Calculated properties

## ScMgLa₂ (Pmm2, No. 25)
HSEsol results
computed energy gap: 0.00 eV

## AgNCO (Cmcm, No. 63), under biaxial strain of -0.8% in the (010) plane
HSE06+D3 results
remark: doubtful: it relaxed to a cell whose proportions differ from the given one's by over 8%
computed energy gap: 3.58 eV
experiment: unstrained AgNCO (Cmcm): optical gap = 4.0 eV (optical)

## Rh₅Zn (Cmmm, No. 65)
HSE results
computed energy gap: 0.00 eV

## Si (C2/m, No. 12), under biaxial strain of +1.5% in the (001) plane
HSE results
computed energy gap: 0.71 eV
experiment: unstrained Si (phase not stated): band gap = 1.12 eV (indirect, intrinsic)